Calculated properties

LaScSi2O7 in C2, no. 5, on the lattice of LuScSi2O7; DFT (PBE) (remark: without LO-TO splitting); highest Γ-point phonon frequency: 990 1/cm
zinc-blende HfC in F-43m; rev-vdW-DF2 (remark: without LO-TO splitting); highest Γ-point phonon frequency: 554 1/cm
SnSc2Te4 in R-3m; DFT-LDA (remark: without LO-TO splitting); highest Γ-point phonon frequency: 245 1/cm
SiGe in R3m, +0.8% biaxial strain in the (0001) plane; GFN1-xTB (tight binding) (remark: without LO-TO splitting); highest Γ-point phonon frequency: 398 1/cm; vs experiment: Si0.5Ge0.5 (diamond-type random alloy, Fd-3m): highest zone-centre phonon 490 cm⁻¹ (film, 300 K, Raman scattering)
GeHfO4 in Cmmm, no. 65, -2.4% uniaxial strain along [001], other dimensions held; SevenNet-l3i5 (machine-learned potential) (remark: without LO-TO splitting); highest Γ-point phonon frequency: 779 1/cm
α-germanium(II) sulfide, +3.6% biaxial strain in the (100) plane; DFT-LDA (remark: without LO-TO splitting); highest Γ-point phonon frequency: 316 1/cm
trigonal tellurium in P3_221, no. 154, -1.5% biaxial strain in the (0001) plane; vdW-DF2 (remark: doubtful: it relaxed to a cell whose proportions differ from the given one's by over 8%; without LO-TO splitting); highest Γ-point phonon frequency: 123 1/cm; vs experiment: unstrained Te (P3221): highest zone-centre phonon 141 cm⁻¹ (Raman at room temperature)
BaLaBiI8 in C2, no. 5; MACE-MPA-0 (machine-learned potential) (remark: without LO-TO splitting); highest Γ-point phonon frequency: 115 1/cm
MgPb in P4/mmm, +3.6% biaxial strain in the (001) plane; SevenNet-0 (machine-learned potential) (remark: doubtful: it relaxed to a cell whose proportions differ from the given one's by over 8%; without LO-TO splitting); highest Γ-point phonon frequency: 132 1/cm
4H-germanium; DFT (PBE) (remark: without LO-TO splitting); highest Γ-point phonon frequency: 274 1/cm; vs experiment: Ge (diamond, Fd-3m): highest zone-centre phonon 300.6 cm⁻¹ (Raman)
spinel cadmium thiochromite in Fd-3m, no. 227, +1.5% biaxial strain in the (001) plane; DFT (PBE) (remark: without LO-TO splitting); highest Γ-point phonon frequency: 360 1/cm; vs experiment: unstrained CdCr2S4 (cubic spinel, Fd-3m): highest zone-centre phonon 396 cm⁻¹ (single crystal, Raman scattering)
Mn3Fe3Sn2 in P-6m2, no. 187; PET-OMat-S (machine-learned potential) (remark: without LO-TO splitting); highest Γ-point phonon frequency: 259 1/cm
Ta2Al3C4 in P6_3/mmc, no. 194; PET-OMAD-S (machine-learned potential) (remark: without LO-TO splitting); highest Γ-point phonon frequency: 859 1/cm
SrSc2TiO6 in Pmc2_1, no. 26; MACE-MPA-0 (machine-learned potential) (remark: without LO-TO splitting); highest Γ-point phonon frequency: 677 1/cm
zinc-blende GaAs in F-43m, +2% biaxial strain in the (001) plane; DFT-LDA (remark: without LO-TO splitting); highest Γ-point phonon frequency: 265 1/cm; vs experiment: unstrained GaAs (F-43m): highest zone-centre phonon 269 cm⁻¹ (far-infrared ellipsometry)
AgPbAs in P42/mmc, at 6 GPa; DFT (PBEsol) (remark: without LO-TO splitting); highest Γ-point phonon frequency: 307 1/cm
PAsO4 in Pnma, no. 62, -1.6% biaxial strain in the (001) plane; PBE+D3(BJ) (remark: without LO-TO splitting); highest Γ-point phonon frequency: 1209 1/cm
GeSi4C in P3m1, no. 156; GFN1-xTB (tight binding) (remark: without LO-TO splitting); highest Γ-point phonon frequency: 659 1/cm
Al3As2Sb in Cm, no. 8; PET-OMAD-S (machine-learned potential) (remark: without LO-TO splitting); highest Γ-point phonon frequency: 360 1/cm
In4P2AsSb in Pm, no. 6; r2SCAN meta-GGA (remark: without LO-TO splitting); highest Γ-point phonon frequency: 303 1/cm
ZrMoN2 in P4/mmm; PET-OMat-S (machine-learned potential) (remark: without LO-TO splitting); highest Γ-point phonon frequency: 477 1/cm
YScTi2O7 in C2, no. 5; SevenNet-l3i5 (machine-learned potential) (remark: without LO-TO splitting); highest Γ-point phonon frequency: 830 1/cm
Ca2ScTaO6 in I4/m; PET-OMat-S (machine-learned potential) (remark: without LO-TO splitting); highest Γ-point phonon frequency: 830 1/cm
WMoS4 in P-6m2, no. 187; r2SCAN+D3(BJ)-ATM (remark: without LO-TO splitting); highest Γ-point phonon frequency: 473 1/cm